formula; space group; system; experiment; theory; remark; result
CSi11; C2; -; -; GFN1-xTB (tight binding); -; cell volume per atom 19.8 A^3/atom
AgSnSe2; R-3m, #166; neutral antisite Ag on the Sn sublattice (AgSn), 28-atom supercell; -; WC; -; DOS within ~0.4 eV of E_F 0.381 states/eV per atom
hexagonal diamond Sn; P63/mmc; (10-10) surface, 11.9 Å film, hydrogen-capped; bulk Sn (α): band gap = 0.0 eV (0 K, direct); PBE+D3; -; calculated band gap E_g 0.26 eV
Cd3Hg3S3TeSe2(10-10) surface; P31m, #157; 12.8 Å thick film; -; DFT-PBE; -; calculated minimum direct band gap 0.800 eV
hcp Co(0001) surface; P6_3/mmc, #194; 18.1 Å thick film; Co (β (HCP), P63/mmc): mean surface energy = 2.1 J/m²; DFT-PBE; -; surface energy γ 2.14 J/m2
TiO2-II; Pbcn; -; TiO2 (Pbcn): optical gap = 3.18 eV (nanostructure, roughly, taken as an indirect gap, at an unstated temperature, by EELS and diffuse reflectance, on a nanocrystalline powder); GLLB-SC; -; calculated band gap E_g 4.71 eV
ordered Hf0.5Zr0.5O2; Cmmm, #65; neutral O-site vacancy (VO) (next to 1 Hf and 2 Zr), pure-element reservoirs, 24-atom supercell; -; MACE-MPA-0+D3(BJ) (machine-learned potential); -; formation energy E_f 6.32 eV
TiGeSi(001) surface; C2/c, #15; 6.5 Å thick film; -; vdW-DF2; -; DOS within ~0.2 eV of E_F 0.961 states/eV per atom
A15 Ti3Ir; -; Hg-for-Ir substitution (HgIr), 1 of 8 replaced; -; WC; -; DOS within ~0.4 eV of E_F 1.289 states/eV per atom
CsCl-type NiAl; -; -; formation enthalpy = -132.6 kJ/mol (solution calorimetry); DFT-PBEsol; doubtful: it includes the strain energy of another functional's geometry; formation energy -0.68 eV/atom
ordered Sb2S1.5Te1.5(010) surface; C2/m, #12; 8.2 Å thick film; -; PW91; doubtful: it includes the strain energy of another functional's geometry; surface energy γ 0.28 J/m2
ordered Zr0.5Ti0.5O2; Pmc2_1, #26; -; Zr0.5Ti0.5O2 (alloy, Pbcn): band gap = 3.65 eV (diffuse reflectance at room temperature); r2SCANh; -; "calculated largest spacing between adjacent energy levels near the Fermi level 4.098 eV; calculated energy separation between the highest filled and lowest empty states 4.098 eV"
In2GaSb3(010) surface; Imm2, #44; 6.8 Å thick film; -; DFT-PBEsol; -; work function φ 4.52 eV
Hf5SiN8; R-3m, #166; -; -; SevenNet-l3i5 (machine-learned potential); -; formation energy -1.46 eV/atom
GeSb2S2Te2; R3m; sheet, 1 layer; -; HSE03; doubtful; ionization potential 6.54 eV
ordered Si0.125Ge0.875; R3, #146; -; -; MS2; -; DOS within ~0.4 eV of E_F 0.134 states/eV per atom
K2PdF4(001) surface; I4/mmm, #139; 19.2 Å thick film; -; DFT-PBEsol; -; work function φ 3.01 eV
SbSBr; Pnma, #62; As-for-S substitution (AsS), 1 of 8 replaced; -; PBE+D3(BJ); -; "lattice parameter along the a axis 8.249 Å; length of lattice vector b 3.930 Å; cell length c 9.703 Å; ⟨d⟩ from the doped site to its 3 NNs 2.728 Å; change in average atomic volume 0.610 %"
Ga3Al2P5; R3m; (11-20) surface, 3.9 Å film; -; optB88-vdW; -; ionization potential 5.82 eV
ordered In0.75Ga0.25Se; P3m1, #156; neutral In-site vacancy (VIn) (site 3 of 3), 32-atom supercell; -; DFT (LDA); -; calculated energy separation between the highest filled and lowest empty states 0.000 eV
ordered Hf0.75Ti0.25C(11-20) surface; R-3m, #166; 4.8 Å thick film; -; DFT (LDA); -; calculated band gap E_g 0.00 eV
SiC; Cm, #8; Al-for-Si substitution (AlSi) (site 6 of 6), 1 of 12 replaced; undoped SiC (α, P63mc): band gap = 3.03 eV; DFT-HSE06; -; "calculated largest spacing between adjacent energy levels near the Fermi level 0.967 eV; calculated energy separation between the highest filled and lowest empty states 0.000 eV"
ordered FeSe0.25Te0.75; Fmm2, #42; -; -; PET-OMat-S (machine-learned potential); -; cell volume per atom 21.9 A^3/atom
In2Al4P3As3; Cm; Si substituting for P (next to 1 Al and 3 In), 16.7% Si; -; DFT-r2SCAN; -; "lattice parameter along the a axis 13.43 Å; length of lattice vector b 4.008 Å; cell length c 11.61 Å; ⟨d⟩ from the doped site to its 4 NNs 2.522 Å; change in average atomic volume 0.747 %"
Ge2BiSbTe5; Cm; neutral F interstitial, 36-atom cell; -; DFT (LDA); -; "total magnetic moment per cell 0.910 μB; largest local spin magnetic moment μ_spin 0.185 μB"
GaAlO3; Cm, #8; Ti-for-Ga substitution (TiGa) (4-fold site), 1 of 6 replaced; -; DFT-r2SCAN; -; "total magnetic moment per cell 1 μB; largest local spin magnetic moment μ_spin 0.616 μB"
GeTiO4(100) surface; Cmmm, #65; 16.2 Å thick film; -; DFT-PBEsol; -; electron affinity χ 6.36 eV
TaSnS4; P2/m, #10; isolated sheet, thickness 1 layer; -; PBE+D3(BJ); -; energy of cleavage 0.41 J/m2
NaLaTe2(10-10) surface; R-3m, #166; 6.6 Å thick film; -; vdW-DF-C09; -; ionization potential 4.18 eV
Zn3TeO6; R3, #146; Fe-for-Zn substitution (FeZn) (site 1 of 3), dopant: Fe, 16.7%; -; DFT-PBEsol; doubtful: the moment doesn't fit the electron count, so bands are partly filled on this k-mesh; "calculated largest spacing between adjacent energy levels near the Fermi level 0.973 eV; calculated energy separation between the highest filled and lowest empty states 0.000 eV"
PbSn2O3; P4/nmm; Bi substituting for Sn (site 2 of 2), 1 in 8; -; SevenNet-l3i5 (machine-learned potential); doubtful: it includes the strain energy of another functional's geometry; substitution energy E_sub 0.80 eV
HfTe2; P-3m1; -; -; DFT (LDA); -; cell volume per atom 28.0 A^3/atom